Simulation summary

## MoS$_2$ (molybdenum sulfide), 2D sheet, biaxially strained in plane by +4.5%
revTPSS results
mean electron effective mass: 0.38 electron masses

## LaAlS3 (R3m), at 4.5 GPa
MACE-MPA-0 (machine-learned potential) results
volume: 19.9 Å³ per atom

## YLuN$_2$ (yttrium lutetium nitride) (P4/mmm, #123)
LAK results
formation energy: -1.97 eV per atom

## intermetallic Ga$_3$Al (I4/mmm, #139), at 16 GPa
LDA results
lowest optical phonon at the zone centre (negative if imaginary): 102.8 cm⁻¹

## SeTeW, 2D sheet
PBE results
ionization potential: 4.78 eV

## BeF$_2$ (beryllium fluoride) (Fm-3m, #225)
PET-MAD-S 1.6 (machine-learned potential) results
energy relative to the P3121 structure: 919.4 meV/atom

## cubic BaO$_3$Zr, +0.8% uniaxial strain parallel to [111]
LDA results
energy relative to the unstrained cell: 0.601 meV/atom
uniaxial stress, positive in tension: 1.812 GPa

## Ti$_2$IrPdSi$_4$ (titanium iridium palladium silicide) (Pm, #6), ε$_{biax}$ = +3% in the (001) plane
r²SCAN results
calculated band gap: 0.00 eV

## ClCs$_2$HfP (P-6m2, #187)
PET-OMat-S (machine-learned potential) results
remark: without LO-TO splitting
highest zone-center phonon frequency: 292 cm⁻¹

## intermetallic LaAgNi (P-6m2, #187)
LDA results
density of states within about 0.2 eV of the Fermi level: 0.694 states/eV per atom
mean Fermi velocity: 3.548 10⁵ m/s

## GaSb (P4/mmm)
PBEsol results
remark: doubtful
mean Fermi velocity: 8.490 10⁵ m/s

## F$_3$ISn$_2$ (Cmcm, #63), +0.5% uniaxial strain parallel to [100]
PET-MAD-S 1.6 (machine-learned potential) results
volume: 23.0 Å³ per atom
lab value: unstrained F3ISn2 (Cmcm): volume 22.97 Å³/atom (diffraction)

## As$_2$GaN$_3$ (P3m1, #156)
PBEsol results
lowest optical phonon at the zone centre (negative if imaginary): -25.62 cm⁻¹

## HfZrO4 (P-4m2), -2% uniaxial strain along [001]
PBEsol results
volume: 10.8 Å³ per atom

## Ag2ZnO4 (I41/amd)
PBEsol results
volume: 13.0 Å³ per atom

## Pt$_3$Zn$_3$SnSb (platinum zinc tin antimonide) (Pmm2, #25), ε$_{biax}$ = -0.75% in the (100) plane
LDA results
density of states within about 0.2 eV of the Fermi level: 0.300 states/eV per atom

## As$_2$Ga$_3$InN$_2$ (Pm, #6)
WC results
volume: 18.1 Å³ per atom

## ZrSiO4 (I41/amd), -3% uniaxial strain along [110]
rigid-ion Morse (force field) results
volume: 10.8 Å³ per atom
lab value: unstrained ZrSiO4 (I41/amd): volume 10.88 Å³/atom (diffraction)

## intermetallic NiCoPtAl$_3$ (P4mm, #99)
PBE results
density of states within about 0.2 eV of the Fermi level: 0.491 states/eV per atom

## GeNi$_4$Si$_3$ (R3, #146), (0001)-plane biaxial strain: -3%, cell clamped out of plane
PET-OMat-S (machine-learned potential) results
energy relative to the unstrained cell: 26.55 meV/atom
mean in-plane stress, positive in tension: -13.04 GPa

## TaW$_2$MoSe$_8$ (tantalum tungsten molybdenum selenide) (Pmm2, #25)
LDA results
remark: doubtful: it includes the strain energy of another functional's geometry
formation energy: -0.68 eV per atom

## ReO3 (P6322)
PBEsol results
remark: without LO-TO splitting
highest zone-center phonon frequency: 916 cm⁻¹

## Al$_4$As$_3$P (Pmm2, #25)
GFN1-xTB (tight binding) results
remark: without LO-TO splitting
highest zone-center phonon frequency: 404 cm⁻¹

## Ga7AlAs8 (P-4m2)
PBE results
remark: doubtful: it includes the strain energy of another functional's geometry
formation energy: -0.35 eV per atom

## NbSnS$_4$ (niobium tin sulfide) (P-6m2, #187)
PBEsol+SOC results
density of states within about 0.2 eV of the Fermi level: 0.579 states/eV per atom

## SnSi2C3 (P3m1), -2% biaxial strain in the (0001) plane
PBE results
remark: without LO-TO splitting
highest zone-center phonon frequency: 887 cm⁻¹

## IrPtGe2 (Pmn21), -1.6% biaxial strain in the (001) plane
r²SCAN results
longest distance from Ir to its first shell of neighbours: 3.145 Å
strain normal to the (001) plane: 1.692 %

## RuB4 (Pnnm)
revTPSS results
volume: 8.1 Å³ per atom

## CO$_4$Si (P6$_3$mc, #186)
SevenNet-0+D3(BJ) (machine-learned potential) results
lowest optical phonon at the zone centre (negative if imaginary): -196.9 cm⁻¹

## 3C-SiC (F-43m)
PBE results
volume: 10.5 Å³ per atom
lab value: volume 10.35 Å³/atom (diffraction)

## cubic perovskite O$_3$SrTi, -0.5% uniaxial strain parallel to [001]
B3LYP results
calculated smallest direct gap: 3.913 eV
lab value: unstrained O3SrTi (cubic perovskite, Pm-3m): smallest direct gap 3.75 eV (Γ-Γ)

## Ge$_4$N$_4$OS (Cm, #8), ε$_{biax}$ = -2% in the (001) plane
HSE06@PBE results
calculated band gap: 4.23 eV